Within GGA-PBE, monoclinic NiCoMo2Si8 (space group P2/m) is found to have a shortest distance from Mo to its first shell of neighbours of 2.542 Å and a longest distance from Mo to its first shell of neighbours of 2.743 Å.
epsilon-Cu3Sn (space group Pmmn) (+1.5% biaxial strain in the (001) plane) was studied in PET-OMAD-S (machine-learned potential), where its volume equals 13.9 Å³ per atom. Measurements on unstrained Cu3Sn (Pmmn) find a volume of 14.05 Å³/atom (diffraction).